First-principles data

We ran GW (G₀W₀@r2SCAN) on LaSc2Ga2N5 in R-3m (on the lattice of YSc2Ga2N5) and found that its calculated lowest direct bandgap is 0.960 eV. We ran HSE06 on In2AlBN4 in No. 38 and found that its calculated lowest direct bandgap is 1.711 eV. We ran HISS+SOC on Mg3ZnTe4 in No. 166 and found that its calculated lowest direct bandgap is 0.729 eV. When Na2ThP2 in No. 164 is calculated with DD-r2SCANH, the calculated lowest direct bandgap is 2.564 eV. We ran DD-r2SCANH on Ga3GeCN3 in No. 6 and found that its calculated lowest direct bandgap is 3.631 eV. We ran HSEsol on Hg3CdSe2Te2 in Pmm2 (on the lattice of Hg3ZnSe2Te2) and found that its calculated lowest direct bandgap is 0.176 eV. When AgAl2S3I in Cm is calculated with r2SCAN+SOC, the calculated lowest direct bandgap is 2.404 eV. As measured, BaO (NaCl type, Fm-3m) has a smallest direct gap of 3.98 eV (single crystal, 2 K, direct gap at X point). We ran TASK on BaO in No. 194 and found that its calculated lowest direct bandgap is 3.938 eV. Experiment gives BaMgBiF (P4/nmm) a band gap of 0.9 eV (LaOAgS-type (1111) tetragonal, powder, diffuse reflectance). When BaMgBiF in No. 129 is calculated with PBEsol0, the calculated lowest direct bandgap is 2.208 eV. We ran HISS+SOC on InAl4Sb3As2 in No. 160 and found that its calculated lowest direct bandgap is 1.165 eV. When BaMg2P2 in No. 139 is calculated with LDA, the calculated lowest direct bandgap is 1.207 eV. When Ra2YSbO6 in No. 225 is calculated with PBEsol, the calculated lowest direct bandgap is 3.611 eV. Experiment gives Sr2CuInO3Se (P4/nmm) a band gap of 1.88 eV (powder, diffuse reflectance). We ran HISS+SOC on Sr2CuInO3Se in No. 129 and found that its calculated lowest direct bandgap is 2.184 eV and its m_h* (harmonic average over directions) is 0.725 m_e. When ullmannite-type IrSbS is calculated with HSE06, the calculated lowest direct bandgap is 2.321 eV. When ScGa2AlN4 in No. 38 is calculated with mBEEF, the calculated lowest direct bandgap is 3.163 eV. When CsBr (CsCl type, Pm-3m) is measured, the band gap is 7.3 eV (mostly low-temperature values). When rock-salt CsBr in Fm-3m is calculated with SCAN+rVV10, the calculated lowest direct bandgap is 4.839 eV.